At the LDA level, NiCu2Al (space group P4/mmm, #123) shows an average DOS within approximately ±0.2 eV of the Fermi level of 0.453 states/eV per atom, a Fermi-surface average of v_F of 5.510 10⁵ m/s, a polycrystalline shear modulus in the Voigt-Reuss-Hill approximation of 70.91 GPa, an isotropic Young's modulus in the Voigt–Reuss–Hill (VRH) scheme of 189.1 GPa, an elastic tensor component C11 of 235.6 GPa and an elastic tensor component C12 of 180.4 GPa.

At the optB88-vdW level, LaBr2 (space group R3m) (+2.4% biaxial strain in the (0001) plane, other dimensions held) shows a Fermi-surface average of v_F of 0.897 10⁵ m/s, a total energy per atom referenced to zero strain of 6.743 meV per atom and an average in-plane normal stress (+ tensile, − compressive) of 1.337 GPa.

At the PBEsol level, InTlAl3Sb5 (space group Imm2) shows a formation enthalpy of 0.0 eV per atom.

At the rMGGAC level, Na2HgTe2 (space group I4/mmm, #139) shows a strong-absorption onset (α = 10 μm⁻¹) of 3.303 eV, an optical reflectivity at a wavelength of 589 nm of 16.81 %, a refractive index n (λ = 589 nm) of 2.390, a k at 589 nm of 0.014, a refractive index n (λ = 193 nm) of 1.499 and a k at 193 nm of 1.727.

At the r²SCAN+D3(BJ) level, ZrTiSnSe6 (space group P3m1, #156) (ε_[0001] = +1.5%, uniaxial) shows a total energy per atom referenced to zero strain of 0.544 meV per atom and a σ (uniaxial, tension positive) of 0.463 GPa.

According to LDA, TaSi2C3 (space group P3m1) has an average DOS within approximately ±0.2 eV of the Fermi level of 0.418 states/eV per atom.

At the HSE06 level, HfTiZnIn (space group P4mm) (+2.4% biaxial strain in the (001) plane) shows a calculated VBM–CBM gap of 0.0 eV.

At the PBEsol level, Co3N (space group P6322, #182) (-2.25% equibiaxial strain in (11-20), other strain components zero) (remark: without LO-TO splitting) shows an ω_max(Γ) of 646 cm-1.

According to r2SCAN, Nd2BiO2 (space group I4/mmm, #139) has an average DOS within approximately ±0.2 eV of the Fermi level of 1.479 states/eV per atom, a spin polarization ratio near the Fermi energy of 91.34 % and a highest spin moment of any atom of 2.986 μB.

At the MS1 level, HfRuCoP2 (space group I-4m2, #119) shows an average DOS within approximately ±0.2 eV of the Fermi level of 0.362 states/eV per atom.

In the lab, unstrained NaGaO2 (Pna21) shows a volume of 13.12 Å³/atom (diffraction). At the PET-OMat-S (machine-learned potential) level, NaGaO2 (space group I-42d, #122) ((100) biaxial strain, ε = -1%) shows an atomic volume of 13 A^3/atom.

At the r2SCAN level, CaLaAg2As2 (space group P-3m1) shows an atomic volume of 23 A^3/atom.

At the PET-OMAD-S (machine-learned potential) level, Cs2HfCl4Br2 (space group I4/mmm) shows a polycrystalline shear modulus in the Voigt-Reuss-Hill approximation of 5.79 GPa, an isotropic Young's modulus in the Voigt–Reuss–Hill (VRH) scheme of 14.78 GPa, an isotropic Poisson ratio (VRH) of 0.276, a longitudinal acoustic velocity (polycrystalline average) of 2.089 km s⁻¹, a shear sound speed (polycrystalline) of 1.162 km s⁻¹ and a Debye temperature from elastic constants of 121.2 K.

At the HISS level, Pb3HgS2Se2 (space group R3m, #160) shows a calculated minimum vertical band gap of 1.400 eV.

At the SevenNet-0 (machine-learned potential) level, CoCuIn3 (space group P3m1, #156) ((11-20) biaxial strain, ε = +1%) shows an atomic volume of 19 A^3/atom.

At the PBEsol level, Cu2Al2SeS3 (space group Pm, #6) shows a longitudinal acoustic velocity (polycrystalline average) of 2.669 km s⁻¹, a shear sound speed (polycrystalline) of 1.496 km s⁻¹ and a Debye temperature from elastic constants of 174.2 K.

At the HSE06 level, PbSn2ZnSe2S2 (space group Cm, #8) shows a calculated VBM–CBM gap of 1.4 eV.

According to SevenNet-0 (machine-learned potential), RbCsTe (space group P4/nmm) has a polycrystalline shear modulus in the Voigt-Reuss-Hill approximation of 3.72 GPa, an isotropic Young's modulus in the Voigt–Reuss–Hill (VRH) scheme of 9.21 GPa, an elastic tensor component C11 of 9.35 GPa, an elastic tensor component C12 of 7.09 GPa, an elastic tensor component C13 of 1.36 GPa and an elastic tensor component C33 of 14.49 GPa.

Measurements on unstrained Si (4-layer polytype, P63/mmc) find a highest zone-centre phonon of 516 cm⁻¹ (powder, Raman at room temperature). At the r2SCAN level, 2H-Si (strained +4.5% in shear between [1-100] and [0001]) (remark: without LO-TO splitting) shows an ω_max(Γ) of 514 cm-1.

At the HSE06 level, Ag4Co (space group I4/m, #87) shows a magnetic moment of 0.5 μB/atom.

At the HSE06 level, In2Al3N5 (space group R-3m, #166) (ε_[11-20] = -1%, uniaxial) shows a calculated VBM–CBM gap of 3.6 eV.

At the rVV10 level, In2SSe2 (space group R-3m) shows a lowest ω_opt(Γ) (< 0 if imaginary) of -118.2 cm-1.

At the vdW-DF-C09 level, Cs2NaCdF6 (space group Fm-3m, #225) (at a pressure of 4 GPa) shows an atomic volume of 16 A^3/atom.

According to optB88-vdW, Ti4GaC2As (space group P-6m2) has an atomic volume of 14 A^3/atom.

At the PBEsol level, AlGaTa2O8 (space group Cm, #8) shows a formation enthalpy of -2.7 eV per atom.

At the PBEsol level, Ag5AuCu2 (space group I4/mmm, #139) shows an electron-phonon resistivity at 300 K of 3 uOhm cm.

According to PBEsol+DMFT, L10 NiPd (space group P4/mmm, #123) has a maximum PM-phase persistent d-shell moment of 0.656 μB, a largest instantaneous d-shell magnetic moment of 1.057 μB and a quasiparticle mass enhancement factor m*/m_b of 2.660.

At the HSE06 level, TaV2W3C3 (space group P3m1, #156) (lattice fixed to that of TaNb2W3C3) shows an average DOS within approximately ±0.2 eV of the Fermi level of 0.348 states/eV per atom.

At the SevenNet-l3i5 (machine-learned potential) level, SrAl4 (space group I4/mmm, #139) shows a formation enthalpy of -0.1 eV per atom.

At the AM05 level, Mg3BN3 (space group P63/m, #176) shows a calculated VBM–CBM gap of 2.1 eV.

At the TM level, Y4InAl (space group P-6m2, #187) shows an average DOS within approximately ±0.2 eV of the Fermi level of 1.327 states/eV per atom.

At the optPBE-vdW level, TaSi2 (space group Fddd) (+6.75% shear strain between [100] and [001]) shows an average DOS within approximately ±0.2 eV of the Fermi level of 0.279 states/eV per atom, a total energy per atom referenced to zero strain of 28.09 meV per atom and a shearing stress of 8.678 GPa.